Computed values

## Hf3SiO8 in P-43m
HSE06+BSE results
binding energy of the lowest direct exciton: 0.709 eV
energy of the lowest bright exciton: 5.385 eV
refractive index at 589 nm with excitons: 2.191

## BNbO4 in F-43m
PBEsol results
volume: 18.3 Å³ per atom
observed: BNbO4 (I41/amd): volume 8.81 Å³/atom (diffraction)

## SnC3Si6 in Cm
LAK results
remark: doubtful: it includes the strain energy of another functional's geometry
energy of mixing from Sn2Si3 and C2Si3 in the Cm structure: -160.2 meV/atom

## ZnRb2Cl4 in I4/mmm
PBEsol results
bulk modulus: 22 GPa

## CoIrTiGe in I-4m2, uniaxially strained by +1% along [001]
PET-OMat-S (machine-learned potential) results
lowest optical phonon at the zone centre (negative if imaginary): 125.4 cm⁻¹

## MgSrBaP2 in Cmc21
PBEsol results
calculated smallest direct gap: 1.158 eV

## AlGaMgSeS2Te in P1, (001) biaxial strain, ε = +1.6%
PBEsol results
energy relative to the unstrained cell: 1.510 meV/atom
mean in-plane stress, positive in tension: 0.597 GPa

## Sc4Ba3O9 in R-3, (11-20) biaxial strain, ε = +4.5%
r2SCAN+rVV10 results
volume: 15.2 Å³ per atom

## InZn2Ca in P4/mmm, in the CaAu2In lattice
PBEsol results
lowest optical phonon at the zone centre (negative if imaginary): 34.88 cm⁻¹

## CsKTiF6 in P312, on the lattice of CsKZrF6
HSE06 results
calculated band gap: 7.20 eV

## Na2AcYS4 in P2/m
PBEsol results
volume: 24.4 Å³ per atom

## Pb3Nb2TiMg6 in C2/m
r2SCAN results
density: 6.788 g/cm³
mean distance to the nearest neighbour: 3.020 Å
lattice constant a: 10.71 Å
lattice constant b: 6.078 Å
lattice constant c: 7.529 Å
β of the conventional cell: 91.13 °

## AuAs3O8 in C2/m
PBEsol results
lowest optical phonon at the zone centre (negative if imaginary): -84.31 cm⁻¹

## PdV3N in Pm-3m
r2SCAN results
volume: 12.0 Å³ per atom

## Bi4Rh4Se3S in R3, uniaxially strained by -0.8% along [11-20]
evGW0@PBEsol results
calculated band gap: 0.68 eV

## ZnSb2 in Immm, in the MgSb2 lattice
MVS results
density of states within about 0.2 eV of the Fermi level: 0.377 states/eV per atom

## LaLiSe2 in P-3m1
PBEsol results
mean electron mass: 0.63 electron masses

## cubic ReO3 in Pm-3m, at 6 GPa
PBEsol results
remark: without LO-TO splitting
top optical phonon: 759 cm⁻¹

## Ba2InO3Br in P4/nmm
evGW0@r2SCAN results
calculated band gap: 3.43 eV

## LuAs2P in Pm, in the LaAs2P lattice
PBEsol results
density of states within about 0.2 eV of the Fermi level: 0.101 states/eV per atom

## InGa4AlSb6 in P3m1, -3% uniaxial strain along [11-20]
PBEsol results
lowest optical phonon at the zone centre (negative if imaginary): 25.52 cm⁻¹

## Hg3CdSTe3 in Amm2, (001) biaxial strain, ε = +1.6%
r2SCAN results
remark: without LO-TO splitting
top optical phonon: 210 cm⁻¹

## HfBe5 in P6/mmm
PBEsol results
remark: without LO-TO splitting
top optical phonon: 724 cm⁻¹

## Ba2AsI in R3m
PBEsol results
remark: without LO-TO splitting
top optical phonon: 144 cm⁻¹